YB₆ (Pm3̄m) / SevenNet-l3i5 (machine-learned potential) / bulk modulus B: 175 GPa [experiment: bulk modulus = 165.9 GPa (cubic CaB6-type, 300 K, synchrotron X-ray diffraction in diamond anvil cell)]
CrVNd₂O₆ (P4/mmm), at 4 GPa / PBE / unit-cell parameter a: 3.837 Å / cell parameter along the c axis: 7.704 Å / density: 7.135 g/cm3 / average distance from each atom to its closest neighbor: 2.073 Å / smallest first-neighbour distance of neodymium: 2.684 Å / maximum distance from Nd to its first-shell neighbors: 2.754 Å
ordered Sn₀.₂₅Ge₀.₂₅Si₀.₅O₂ (P3), +2.4% biaxial strain in the (0001) plane / PBE+D3 / average electron effective mass: 0.64 m_e
bulk Janus 3R-MoSSe, -2% uniaxial strain along [11-20] / MACE-MPA-0+D3(BJ) (machine-learned potential) / E(ε) − E(0): 5.647 meV per atom / uniaxial stress σ (positive in tension): -4.900 GPa
MnSe (P6₃/mmc), at 4 GPa / r²SCAN (remark: not the ground state; doubtful: it relaxed to a cell whose proportions differ from the given one's by over 8%; without LO-TO splitting) / highest optical phonon frequency at Γ: 254 cm-1
ilmenite-type LiAsO₃ (R3̄), +0.8% biaxial strain in the (0001) plane / PET-OMAD-S (machine-learned potential) / mean atomic volume: 9.9 Å³/atom [experiment: unstrained LiAsO3 (R-3): volume = 9.48 Å³/atom (diffraction)]
VW₂NbSi₅ (Cm) / PBE / density of states within about 0.2 eV of the Fermi energy: 0.325 states/eV per atom
Zr₄Hf₄C₃N₅ (Cm), +1.8% shear strain between [100] and [010] / PET-MAD-S 1.6 (machine-learned potential) / E(ε) − E(0): 2.301 meV per atom / τ_shear: 3.377 GPa